Simulation summary

With r2SCAN meta-GGA, we obtain for La<sub>4</sub>N<sub>2</sub>S<sub>3</sub> (C2/c, #15) (+1.5% uniaxial strain parallel to [010]) a lattice parameter along the a axis of 12.96 Å, a cell parameter along the b axis of 10.28 Å, a length of lattice vector c of 6.452 Å, a density of 5.251 g/cm^3, a mean NN distance of 2.552 Å and a shortest N–X distance (X in the first shell) of 2.343 Å.
Calculations on C2H3AuClN (P21/m) with BEEF-vdW (remark: doubtful: it relaxed to a cell whose proportions differ from the given one's by over 8%) yield an atomic volume of 17.1 A^3/atom.
Calculations on Sc<sub>2</sub>AgGa<sub>3</sub> (Pmm2, #25) with MACE-MPA-0 (machine-learned potential) yield a maximum zone-centre phonon frequency ω<sub>max</sub> of the modelled cell of 239.3 cm^-1.
Calculations on cubic AgF6Fr2Ga (Fm-3m) with HSE06 hybrid DFT yield a calculated band gap of 4.79 eV.
Calculations on Ta<sub>3</sub>Nb<sub>4</sub> (I4/mmm, #139) with AM05 yield an electronic DOS in a window of about ±0.2 eV centered on the Fermi energy of 1.503 states/eV per atom.
With r2SCAN meta-GGA, we obtain for CuInSTe (I2<sub>1</sub>2<sub>1</sub>2<sub>1</sub>, #24) an enthalpy of formation of -0.46 eV per atom.
Calculations on MgScAg2 (Fm-3m) with SevenNet-l3i5 (machine-learned potential) yield an atomic volume of 19.5 A^3/atom.
With r2SCAN meta-GGA, we obtain for CsNa2Sc3Se6 (Cm) (remark: doubtful) a harmonic average of the effective mass of holes over crystal directions of 0.497 m_0.
Calculations on ZrSe<sub>2</sub> (zirconium diselenide) (Pbca, #61) with DD-r²SCANH yield a calculated band gap of 1.30 eV. In the lab, ZrSe2 (P-3m1) shows a band gap of 1.12 eV (single crystal, optical absorption).
With WC, we obtain for TaPd<sub>5</sub> (Cmmm, #65) an electronic DOS in a window of about ±0.2 eV centered on the Fermi energy of 0.527 states/eV per atom.
With DFT (PBEsol), we obtain for Ta<sub>2</sub>V<sub>3</sub>Al (R-3m, #166) an electronic DOS in a window of about ±0.4 eV centered on the Fermi energy of 1.047 states/eV per atom and a maximum zone-centre phonon frequency ω<sub>max</sub> of the modelled cell of 467.4 cm^-1.
Calculations on NdTaSbO (P4/nmm) with TM yield an atomic volume of 19.9 A^3/atom.